First-principles data

Q: What does PBE give for ruthenium cobalt silicide (RuCoSi4) [#166] (at 4 GPa)?
A: The cell volume per atom is 13.7 Å³ per atom.

Task: estimate the PBEsol result for BiFeO3 [R3c] (remark: not the ground state).
Answer: length of lattice vector a 5.461 Å, lattice constant c 13.38 Å, density 9.021 g cm⁻³ and average nearest-neighbour interatomic distance 2.030 Å
When it is measured, a = 5.579, c = 13.872 Å (rhombohedral, ceramic, traces of Bi2Fe4O9, XRD Rietveld refinement) and the density is 8.4 g/cm³.

Q: What does MACE-MPA-0 (machine-learned potential) give for SnGe2Te3 [Cm]?
A: The cell volume per atom is 30.4 Å³ per atom.

Q: What does MACE-MPA-0 (machine-learned potential) give for barium strontium tungsten oxide (Ba2SrWO6) [#148] (+1% uniaxial strain along [0001])?
A: The cell volume per atom is 16.7 Å³ per atom.

Q: What does LDA (VWN) give for ordered Mg0.4Zn0.6O [#166] (at 9 GPa)?
A: The calculated direct band gap is 1.905 eV.
As measured, Mg0.4Zn0.6O (alloy, wurtzite, P63mc) has an optical gap of 4.35 eV (film, 298 K, direct-gap plot, excitonic edge, barrier layer, optical transmittance).

Task: estimate the PET-OMAD-S (machine-learned potential) result for ordered Sn0.5Si0.5C [#160].
Answer: lowest zone-centre optic mode frequency (negative when imaginary) 148.5 1/cm

Task: estimate the PBE+D3(BJ) result for BiSb3Se4Te2 [#6] (-3% biaxial strain in the (001) plane) (remark: doubtful: the gap is so narrow that the bands may be inverted).
Answer: hole effective mass (harmonic mean over directions) 0.132 m_0

Task: estimate the PBEsol result for L10 FePd [P4/mmm].
Answer: bulk modulus 197 GPa

Q: What does PBE give for Na2O [P63/mmc]?
A: The length of lattice vector a is 3.903 Å, the lattice constant c is 6.227 Å, the density is 2.506 g cm⁻³, the average nearest-neighbour interatomic distance is 2.415 Å and the smallest separation between any sodium atom and another atom is 2.253 Å.
When Na2O (Fm-3m) is measured, the density is 2.36 g/cm³.

Q: What does PBE+D3(BJ) give for NaSb2NbO6 [#99]?
A: The E_form is -1.73 eV atom⁻¹.

Q: What does PET-OMat-S (machine-learned potential) give for lead hafnium zirconium oxide (Pb2HfZrO6) [#123]?
A: The cell volume per atom is 14.5 Å³ per atom.

Q: What does r2SCAN+rVV10 give for Pb2Zr2Se3Te3 [#38] (remark: doubtful: it includes the strain energy of another functional's geometry)?
A: The E_form is -0.83 eV atom⁻¹.

Q: What does r2SCAN+D3(BJ) give for vulcanite copper(II) telluride?
A: The cell volume per atom is 22.4 Å³ per atom.
When it is measured, the volume is 22.45 Å³/atom (diffraction).

Q: What does PBEsol give for intermetallic TaMoW2 [#10]?
A: The mean Mo-site bond distance (CN = 8) is 2.744 Å.

Task: estimate the LDA result for CdS [P63mc].
Answer: conduction-band effective mass 0.10 m_0
In experiments on CdS (hexagonal, P63mc), the electron mass is 0.21 m_e.

Q: What does PET-OMat-S (machine-learned potential) give for zirconium niobium nitride (ZrNbN2) [#123] (+1% uniaxial strain along [001])?
A: The energy relative to the unstrained structure is 1.746 meV atom⁻¹ and the uniaxial stress (tension positive) is 4.651 GPa.

Task: estimate the PBE result for copper indium gallium sulfide (CuIn4GaS8) [#216].
Answer: DOS near E_F (about ±0.4 eV) 0.083 states/eV per atom

Q: What does PBEsol give for rock-salt NaBr [Fm-3m] (+1.5% biaxial strain in the (001) plane)?
A: The cell volume per atom is 26.7 Å³ per atom.
Experimentally, unstrained NaBr (Fm-3m) has a volume of 26.65 Å³/atom (305 K, diffraction).

Task: estimate the PBEsol result for calcium manganese phosphide (CaMn2P2) [#164] (no spin).
Answer: cell volume per atom 15.8 Å³ per atom

Task: estimate the rev-vdW-DF2 result for LiCoPO4 [R-3].
Answer: calculated band gap 0.53 eV
In experiments on LiCoPO4 (Pnma), the optical gap is 4.6 eV (powder, main absorption edge in diffuse reflectance).

Q: What does GFN1-xTB (tight binding) give for InAlPAs [#160] (+1% biaxial strain in the (0001) plane) (remark: without LO-TO splitting)?
A: The top zone-centre optical mode is 367 1/cm.

Task: estimate the PET-OMAD-S (machine-learned potential) result for a sheet of ordered Bi2S1.5Te1.5 (+2% uniaxial strain in its plane, at right angles to a shortest lattice vector).
Answer: energy relative to the unstrained structure 1.679 meV atom⁻¹ and in-plane uniaxial stress (+ tensile, − compressive) 0.899 N/m

Task: estimate the CHGNet 0.3.0 (machine-learned potential) result for Ti2InC MAX phase (at 6 GPa).
Answer: cell volume per atom 14.6 Å³ per atom

Task: estimate the MACE-MPA-0 (machine-learned potential) result for SnC7 [P-43m].
Answer: Vickers hardness (empirical model) 18.45 GPa, polycrystalline longitudinal elastic wave velocity v_l 8.306 km s⁻¹, v_t (polycrystal) 4.724 km s⁻¹ and elastic-constant Debye temperature T_D 792.2 K

Q: What does PBE give for cubic cadmium telluride [#216] (+2% biaxial strain in the (111) plane) (remark: without LO-TO splitting)?
A: The top zone-centre optical mode is 128 1/cm.
In the lab, unstrained CdTe (F-43m) shows a highest zone-centre phonon of 141 cm⁻¹ (Raman scattering).

Task: estimate the PBE+U result for thallium manganese iron oxide (TlMn3Fe4O12) [#12].
Answer: maximum local spin moment 4.280 μB

Q: What does PBE+D3 give for beta-Si3N4 [P63/m] (-1.6% biaxial strain in the (0001) plane)?
A: The cell volume per atom is 10.3 Å³ per atom.
When unstrained Si3N4 (P63/m) is measured, the volume is 10.42 Å³/atom (diffraction).

Q: What does RPBE give for Bi (bismuth) [#229] (remark: doubtful: it includes the strain energy of another functional's geometry)?
A: The total energy with respect to the Pmma structure is 92.06 meV atom⁻¹.

Task: estimate the HSE06@PBE result for NaAlAsI [#69] (+1% biaxial strain in the (010) plane).
Answer: calculated direct band gap 2.027 eV

Task: estimate the PBEsol+D3(BJ) result for intermetallic AuPb4 [#68].
Answer: DOS near E_F (about ±0.2 eV) 0.523 states/eV per atom

Q: What does PBEsol give for GeSi5 [#51]?
A: The hole effective mass (harmonic mean over directions) is 0.198 m_0.

Q: What does PBEsol give for rock-salt NbC [Fm-3m]?
A: The E_form is -0.65 eV atom⁻¹.
As measured, NbC (Fm-3m) has a formation enthalpy of -33 kcal/mol (NaCl type, 298 K).